jamesonite (Pb₄FeSb₆S₁₄) / LAK (remark: it relaxed far from the starting structure) / calculated direct gap E_g^dir 1.20 eV
Pd3Si (Pnma) / vdW-DF3-opt2 / formation energy from the elements -0.59 eV atom⁻¹ [measured: formation enthalpy -252.3 kJ/mol]
LuFe₂O₄ (R3̄m) / RPBE / volume per atom 12.7 Å^3/atom [measured: volume 12.34 Å³/atom (diffraction)]
cubic Laves phase ZrMo₂ / PBE0 / formation energy from the elements -0.13 eV atom⁻¹ [measured: formation enthalpy -17.4 kJ/mol (powder, high-temperature direct synthesis calorimetry)]
Ba₅Ta₄O₁₅ (P3̄m1) / vdW-DF3-opt2 / a 5.792 Å / c 11.808 Å [measured: a = 5.789, c = 11.82 Å (298 K, powder X-ray diffraction)]
spinel CdCr2O4 (Fd-3m) / rev-vdW-DF2 (remark: in its own antiferromagnetic order) / net magnetic moment μ 0.00 μB per atom
helvite (Be₃Mn₄Si₃O₁₂S) / DFT-HSE06 / shear modulus (isotropic average) 49.0 GPa / orientation-averaged Young's modulus 130 GPa / ν_iso 0.323 / single-crystal elastic constant C11 175 GPa / single-crystal elastic constant C12 95.4 GPa / single-crystal elastic constant C13 95.4 GPa
EuF₃ (Pnma) / HSE06+D3 / a 6.605 Å / b lattice parameter 6.987 Å / c 4.362 Å [measured: a = 6.623, b = 7.018, c = 4.396 Å (293 K, X-ray diffraction, on the paper's own axes)]
zinc blende CuCl, on the r2SCAN structure / mBJ / calculated direct gap E_g^dir 1.77 eV [measured: band gap 3.3 eV (approximate)]
diamond (C) / optB88-vdW / Γ-point TO mode frequency 1288 cm^-1 / ω_LO(q → 0) 1288 cm^-1 [measured: zone-centre TO phonon 1330 cm⁻¹ (diamond, 300 K), zone-centre LO phonon 1332 cm⁻¹ (diamond)]
CuHg(SeO₃)₂ (P2₁/c), on the r2SCAN structure / PBE0 / calculated band gap 4.64 eV
Ba₃ThSe₇ (Imm2) / optB86b-vdW / volume per atom 31.2 Å^3/atom
La₂Ti₂O₇ (P2₁) / B3LYP / ion-clamped dielectric constant 4.62
Tl₃AsSe₃ (R3m) / DFT-PBE / single-crystal elastic constant C33 16.0 GPa / single-crystal elastic constant C44 3.3 GPa / single-crystal elastic constant C66 2.9 GPa [measured: C33 37.2 GPa (acoustic velocity), C44 8.15 GPa (acoustic velocity)]
CaZn2 (Imma) / optB88-vdW / K_0 46 GPa
YNi₂B₂C (I4/mmm) / DFT-r2SCAN / compressional wave velocity v_p 7.01 km s⁻¹ / transverse acoustic velocity 3.64 km s⁻¹ / Debye temperature θ_D 545 K [measured: Debye temperature 490 K (calorimetric, specific heat)]
cubic SiP₂O₇ (Pa3̄) / vdW-DF-cx / formation energy from the elements -2.33 eV atom⁻¹
C15 NbCr₂ (Fd3̄m) / vdW-DF2 / net magnetic moment μ 0.00 μB per atom
ulexite (NaCaB₅O₆(OH)₆·5H₂O) / DFT-r2SCAN / a 6.608 Å / b lattice parameter 8.740 Å / c 12.751 Å / unit-cell parameter α 105.26 deg / beta 90.34 deg / angle between the a and b axes 108.94 deg
cubic CsPbCl₃ / revPBE / K_0 19 GPa [measured: bulk modulus 20.5 GPa (cubic perovskite, single crystal, 323 K, adiabatic, Hill average from single-crystal elastic constants, ultrasonic pulse)]
Ba₅(BO₃)₃F (Pnma) / vdW-DF2 / volume per atom 17.3 Å^3/atom [measured: volume 16.12 Å³/atom (293 K, diffraction)]
CaAlSiN₃ (Cc) / BEEF-vdW / a 9.908 Å / b lattice parameter 5.691 Å / c 5.076 Å / beta 90.09 deg
C15 CaAl₂ / DFT-r2SCAN / volume per atom 21.1 Å^3/atom [measured: volume 21.49 Å³/atom (diffraction)]
BaMnO₃ (P6₃mc) / revPBE (remark: the highest of several in any direction) / ω_LO(q → 0) 639 cm^-1